Simulation summary

GeSi2O6 (space group C222) | LDA | formation energy -2.60 eV/atom
CdZnSSe (space group Pmm2), -1% biaxial strain in the (010) plane | PBE (remark: doubtful) | mean electronic relative permittivity 6.906 | long-wavelength refractive index (mean over directions) 2.628
FeCoNi2 (space group Pmma) | PET-OMat-S (machine-learned potential) | formation energy -0.06 eV/atom
GaAlPAs (space group R3m) | MACE-MPA-0 (machine-learned potential) | volume 22.1 Å³/atom
MnHfO3 (space group R3c) | PBEsol (remark: not the ground state) | largest spin moment on one atom 4.407 μB
ZnGa6SiN8 (space group P-42m) | GFN1-xTB (tight binding) | lowest optical phonon at the zone centre (negative if imaginary) 70.97 cm⁻¹
CaZn2PSb (space group Pmmm) | PBE+D3(BJ) (remark: doubtful: it includes the strain energy of another functional's geometry) | formation energy -0.39 eV/atom
WSeTe (space group P63mc), uniaxial [11-20] strain of +2% | HSE06@PBE | theoretical band gap 1.02 eV
FeCo2Pt (space group Cm), uniaxial [001] strain of +0.75% | PBE | lattice constant a 8.933 Å | lattice constant b 5.268 Å | lattice constant c 6.404 Å | density 12.20 g/cm³ | mean distance to the nearest neighbour 2.547 Å | shortest distance from Co to its first shell of neighbours 2.513 Å
cubic SrZrO3 (space group Pm-3m) | PBEsol | electron effective mass 0.47 m_e
Na2VF6 (space group P-3m1) | PBE+D3(BJ) | theoretical band gap 0.00 eV
ZrSe2 (space group P63/mmc) | PBE+D3(BJ) | volume 24.4 Å³/atom
rutile GeO2 | optB88-vdW (remark: without LO-TO splitting) | highest zone-center phonon 786 cm-1 [measured: highest zone-centre phonon 870 cm⁻¹ (rutile, single crystal, nonpolarized backscattering Raman)]
Sn5Se2Te3 (space group R-3m) | r2SCAN | volume 30.2 Å³/atom
NbCo2Al (space group P4/mmm) | MACE-MPA-0 (machine-learned potential) (remark: without LO-TO splitting) | highest zone-center phonon 318 cm-1
SnGe3Se4 (space group Cc) | rev-vdW-DF2 | hole mass (harmonic mean over directions) 0.465 m_e | energy relative to the Pm order -1.949 meV/atom